DFT results

Compound & Space group & Case & Functional & Remark & Calculated smallest valence-to-conduction band gap at the same k-point [eV] & measured \\
\hline
Cd2Hg2S3Te & P3m1 & - & HSEsol & doubtful: the run may have ended in a false, metastable or unconverged electronic or spin state & 0.173 & - \\
Ba2AlTaO6 & #123 & - & GW (G₀W₀@PBE) & - & 2.879 & - \\
rutile SnO2 & P42/mnm & - & PBEsol0 & - & 3.032 & band gap = 3.8 eV (rutile, powder, UV-vis-NIR diffuse reflectance) \\
Cu2ScAlO4 & #10 & - & DFT-r2SCAN & - & 2.360 & - \\
Ga3PAs2 & #156 & sheared by +3.38% between the [1-100] and [0001] axes & GLLB-SC & - & 1.392 & - \\
akimotoite (MgSiO3) & R-3 & +3% biaxial strain in the (0001) plane & HSE06+D3(BJ)-ATM & - & 7.125 & unstrained MgSiO3 (enstatite, Pbca): band gap = 8.8 eV (300 K, normal-incidence specular reflectance) \\
ScYO3 & #156 & - & DFT-r2SCAN & - & 4.567 & - \\
ordered CdSe0.5Te0.5 & #115 & biaxial ε_∥ = +2%, (001) plane & optB88-vdW & - & 0.241 & - \\
cubic PbTiO3 & - & - & DFT-HSE06 & - & 2.555 & - \\
HfZrO4 & P-4m2 & -0.8% biaxial strain in the (001) plane & DFT-r2SCAN & - & 5.006 & - \\
wurtzite LiI & - & - & HSE06@PBE & - & 5.358 & LiI (P63mc): optical gap = 6.12 eV (film, exciton spectrum) \\
LaF3 & #62 & - & HSE06@PBE & - & 10.29 & LaF3 (P-3c1): band gap = 10.0 eV (approximate value) \\
GeTiO3 & #99 & - & DFT-HSE06 & - & 4.019 & - \\
ordered GeS0.5Se1.5 & #5 & biaxial ε_∥ = +2.4%, (001) plane & DFT-r2SCAN & - & 2.285 & - \\
Ge2SbS2I3 & #63 & - & TASK & - & 1.419 & - \\
Sc2O3 & #206 & with the lattice vectors of Y2O3 & DFT-PBEsol & - & 3.680 & unstrained Sc2O3 (bixbyite, Ia-3): band gap = 6.3 eV \\
HgMg5Te6 & #8 & - & HSE06@PBE & - & 2.373 & - \\
ordered Ge0.2Si0.8C & #156 & - & TPSS & - & 2.700 & - \\
MgO & #194 & - & PBE0@PBE & - & 5.101 & MgO (Fm-3m): band gap = 7.6 eV \\
Pb3S2Se & #12 & sheared by +3% between the [001] and [010] axes & WC & - & 0.388 & - \\
Cu2O & #224 & biaxial ε_∥ = +0.8%, (110) plane & GLLB-SC & - & 0.952 & unstrained Cu2O (Pn-3m): band gap = 2.1 eV (298 K) \\
HfZrTi2O8 & I-4 & - & PW91 & - & 3.303 & - \\
Sb2SeTe2 & - & isolated sheet, uniaxially strained by +1% along a shortest lattice vector & DFT-r2SCAN & - & 1.037 & - \\
Mg3PAs & #67 & biaxial ε_∥ = -1%, (100) plane & PBEsol+D3(BJ) & - & 0.665 & - \\